r2SCAN run on Nd₄Zr₃TiO₁₄ (11-20) (space group R-3m, No. 166) finished: E_surf = 1.3 J m-2
r2SCAN run on FeGa₃ (space group P4₂/mnm, No. 136) finished: V/N = 16 Å^3/atom; vs measured: volume = 16.12 Å³/atom (diffraction)
r2SCAN, against HSE06's band edges run on TeSeO₄ (space group Ima2, No. 46), As dopant on a Se site finished: depth of the defect's deepest level from the nearer band edge = 1.00 eV, defect acceptor level above the valence band edge = 1.00 eV
PBEsol run on In₂Bi (11-20) (space group P6₃/mmc, No. 194) finished: E_surf = 0.4 J m-2
r2SCAN run on MgPtO3 (space group R3c) finished: mass per unit volume = 8.46 g/cm^3, ΔE vs. competing phases = 21 meV per atom, cohesive energy = 4.76 eV atom⁻¹
r2SCAN run on millerite (NiS) finished: mass per unit volume = 5.43 g/cm^3, cohesive energy = 4.26 eV atom⁻¹, density of states at the Fermi level = 0.377 per eV per atom; vs measured: density = 5.5 g/cm³ (millerite, given as specific gravity), cohesive energy = 4.12 eV per atom (millerite)
r2SCAN run on La₂ZnO₄ (space group Pnma, No. 62), N at an interstitial site finished: difference in total cell magnetic moment (with minus without one interstitial N atom) = 1 μ_B
r2SCAN run on Pt₉Ag₁₇Sb (01-12) (space group R3m, No. 160) finished: E_surf = 1.2 J m-2
HSE06 run on MgScAlO₄ (space group P2/m, No. 10) finished: magnetization M = 0.0 μB per atom
r2SCAN run on Sc₇ZrW₁₂O₄₈ (space group P1, No. 1) finished: mass per unit volume = 4.45 g/cm^3, ΔE vs. competing phases = 25 meV per atom, cohesive energy = 6.68 eV atom⁻¹, density of states at the Fermi level = 0.22 per eV per atom
HSE06+D3 run on InSnTe (space group R-3m, No. 166) finished: Heyd–Scuseria–Ernzerhof (HSE06) bulk modulus B = 33 GPa, HSE06 shear modulus G = 18 GPa, elastic modulus E at the HSE06 level = 45 GPa
r2SCAN run on BaCa₂MgSi₂O₈ (space group P-3, No. 147) finished: bulk modulus = 115 GPa
HSE06 run on Mg₂GeSiN₄ (space group Pmn2₁, No. 31) finished: calculated bandgap energy = 4.0 eV
r2SCAN run on Nd₅AsS₄ (001) (space group I4/m, No. 87) finished: adsorption energy of the undissociated NH₃ molecule with the r²SCAN meta-GGA = -0.79 eV
r2SCAN+rVV10 run on Na₅BaI₇ (space group Cmcm, No. 63) finished: magnetization M = 0.0 μB per atom
r2SCAN+rVV10 run on Na₃SnF₇ (space group Cm, No. 8) finished: E_f = -2.9 eV atom⁻¹
r2SCAN run on BaVO₃ (space group P-3m1, No. 164) finished: max. atomic moment = 1.12 μ_B, magnetization = 0.00 T, energy gain of the FM state over the most stable alternative spin configuration = -5 meV per magnetic atom
r2SCAN run on La2Pt3Ge (space group R-3m) finished: V/N = 20 Å^3/atom
r2SCAN run on Pr₃Pt₈Pb (space group R3m, No. 160) finished: bulk modulus = 148 GPa
r2SCAN+rVV10 run on Sc₃Bi₂Se (10-12) (space group P6₃/mmc, No. 194) finished: vacuum work function = 3.9 eV
r2SCAN run on Ni₅Zn₂Sb (space group I4/mmm, No. 139) finished: modulus of rigidity (G) = 70 GPa, Young's modulus = 186 GPa
r2SCAN+rVV10 run on Ge₄S₉ (001) (space group Pca2₁, No. 29) finished: E_surf = 0.1 J m-2
r2SCAN run on DyNi₄In₆ (110) (space group I-42m, No. 121) finished: r²SCAN adsorption energy of H = -0.79 eV, r2SCAN Ead(OH) = -1.26 eV, r2SCAN adsorption energy of H relative to that of OH = 0.47 eV
r2SCAN run on MnNi₂ (116) (space group I4₁/amd, No. 141) finished: adsorption energy of the undissociated H₂O molecule with the r²SCAN meta-GGA = -0.56 eV